Simulation summary

At the PBE+U level, Rb2ZnV2O7 [Cc] shows a largest on-site spin moment of 0.000 Bohr magnetons.

According to MS2, Ti2NbHfO8 [No. 35] has a largest on-site spin moment of 0.404 Bohr magnetons.

At the DFT-PBEsol level, FeNbO4 (iron(III) niobate) [No. 65] (remark: not the ground state) shows a largest on-site spin moment of 3.888 Bohr magnetons.

According to DFT-PBE, MnCr3Si4 [No. 146] (-0.8% biaxial strain in the (0001) plane) (remark: doubtful) has a largest on-site spin moment of 0.885 Bohr magnetons.

According to HSE03, a two-dimensional crystal of CrSiTe3 (chromium silicon telluride) has a largest on-site spin moment of 3.349 Bohr magnetons.

According to DFT-PBE, Bi2FeAlO6 [P4/mmm] (remark: doubtful) has a largest on-site spin moment of 2.288 Bohr magnetons.

According to DFT-r2SCAN, NiAgNa3O3 [No. 9] has a largest on-site spin moment of 1.460 Bohr magnetons.

At the PBE+U level, PbEuLi [No. 186] shows a largest on-site spin moment of 6.770 Bohr magnetons.

According to DFT (LDA), cubic barium ruthenate (remark: doubtful) has a largest on-site spin moment of 0.109 Bohr magnetons.

In the lab, Cu2CeGe2 (I4/mmm) shows an ordered moment of 1.04 μB (tetragonal, single crystal, for Ce, 1.5 K, neutron diffraction). At the DFT-PBEsol level, Cu2CeGe2 [No. 139] shows a largest on-site spin moment of 0.388 Bohr magnetons.

When unstrained NiCl2 (R-3m) is measured, the ordered moment is 2.11 μB (for Ni). At the LDA+U level, CdCl2-type nickel chloride (-4.5% biaxial strain in the (0001) plane) shows a largest on-site spin moment of 1.654 Bohr magnetons.

In experiments on HFeO2 (α (goethite), Pnma), the ordered moment is 4 μB (for Fe). According to DFT-PBE, HFeO2 [P-1] has a largest on-site spin moment of 3.460 Bohr magnetons.